DFT results

FeGaGe [I4mm, #107] was studied in r2SCAN, where its mean energy of a set of vacancies equals 0.64 eV.

Within r2SCAN, interstitial Ag in Ba4(CN2)N2 [Pnma] (remark: may include the filling of a band) is found to have a binding energy of one added Ag atom of -2.13 eV.

MnFeB [C2/m, #12] was studied in r2SCAN, where its density equals 7.14 g/cm³, its energy above competing phases equals 88 meV/atom, its cohesive energy equals 4.92 eV/atom and its states at Fermi level equals 0.39 per eV per atom.

Within PBEsol, the (001) surface of ε-Cu3Sb [Pmmn] is found to have a surface energy of 0.48 J/m².

Within r2SCAN, ordered Mg0.5Zn0.5Se [Pmn21, #31] is found to have a magnetic moment of 0.00 μB per atom.

Within DD-r2SCANH with spin-orbit coupling, ZnIn2SnO6 [R3, #146] is found to have an excess of the least direct gap over the band gap by DD-r2SCANH of 0.02 eV.

Within r2SCAN, Zr5CuSn3 [P63/mcm, #193] is found to have a formation energy of -0.59 eV per atom.

Within r2SCAN+rVV10, LuAgSe2 [P212121] is found to have a bulk modulus of 62 GPa.

The (10-10) surface plane of CdI2-type rhodium ditelluride (slab: large) was studied in RPBE, where its adsorption energy of H by RPBE equals 0.15 eV, its adsorption energy of N by RPBE equals 2.38 eV and its adsorption energy of H less that of N by RPBE equals -2.227 eV.

Within r2SCAN+rVV10, Na2Ga2S3 [C2/m, #12] is found to have a magnetic moment of 0.00 μB per atom.

Within r2SCAN, the (10-12) surface plane of YMg2 Laves phase is found to have a work function of 3.29 eV.

Within r2SCAN, LaNiSbO [P4/nmm, #129] is found to have a volume of 19.4 Å³ per atom.

The (131) surface plane of Zr5N6 [C2/m, #12] was studied in LDA, where its work function equals 3.08 eV.

BaNi2F6 [P-31m, #162] was studied in r2SCAN+U, where its volume equals 15.2 Å³ per atom.

Within r2SCAN, Fe5Ni6Ga [Immm, #71] is found to have a formation energy of -0.14 eV per atom.

ordered Mg0.2Zn0.8S [I-4, #82] was studied in r2SCAN+rVV10, where its formation energy equals -1.10 eV per atom.

Within r2SCAN, Mn5Co2 [R-3m, #166] is found to have a shear modulus of 50 GPa and a Young's modulus of 130 GPa.

Ca2BeSi2O7 [P-421m] was studied in HSE06, where its computed band gap equals 6.89 eV.

Within r2SCAN, Hf36ZrSi17C18 [P-6m2, #187] is found to have a formation energy of -0.83 eV per atom.

PdPt2Bi2 [R-3m, #166] was studied in r2SCAN+rVV10, where its computed band gap equals 0.00 eV.

An interstitial chlorine atom in Ir3Si5 [P21/c, #14] was studied in the study of a defect (r2SCAN, against HSE06's band edges), where its defect's formation energy in mid-gap, under the growth that favours it equals 5.91 eV and its interstitial's formation energy in mid-gap, from its element equals 4.20 eV.

Within r2SCAN, Zr2Ga3 [Fdd2, #43] is found to have a formation energy of -0.69 eV per atom.

Within r2SCAN, Co9Si4 [I4/mcm, #140] is found to have a formation energy of -0.02 eV per atom.

Within HSE06, Y2ZrO5 [Pnma, #62] is found to have a computed band gap of 5.49 eV.

Mg2CdTe3 [Cc] was studied in NEVPT2, where its energy of Co²⁺'s ⁴T1(F) band equals 0.63 eV and its energy of Co²⁺'s ⁴T1(P) band equals 2.23 eV.

Within r2SCAN, Zn7IrO4(O2)6 [P1, #1] is found to have a shear modulus of 63 GPa and a Young's modulus of 167 GPa.

Ba8Sr7TcO2(O2)15 [P1, #1] was studied in r2SCAN, where its density equals 5.08 g/cm³, its energy above competing phases equals 131 meV/atom and its cohesive energy equals 4.62 eV/atom.

Within G0W0 with the Wannier-Mott model (from r2SCAN), Zr2N2S [P63/mmc, #194] (remark: estimated for the indirect exciton, with the direct one at 2.55 eV, and with the binding by the Wannier-Mott model) is found to have a computed optical gap by G0W0 and the Bethe-Salpeter equation of 1.45 eV. Measurements on Zr2N2S (P63/mmc) find an optical gap of 2.9 eV (film, nanostructure, 99 nm, ellipsometry).

LaPtO3 [P21/c] was studied in r2SCAN, where its shear modulus equals 47 GPa and its Young's modulus equals 128 GPa.

The (0001) surface plane of Cr5Si [P-3m1, #164] (non-spin-polarized) was studied in PBEsol, where its surface energy equals 3.24 J/m².

Within HSE06, CsC4O3N2H4Br [P21/c, #14] is found to have a computed least direct gap of 4.44 eV.

Within r2SCAN+U, Ca4MnO5 [C2/m] is found to have a density of 3.72 g/cm³ and an energy above competing phases of 17 meV/atom.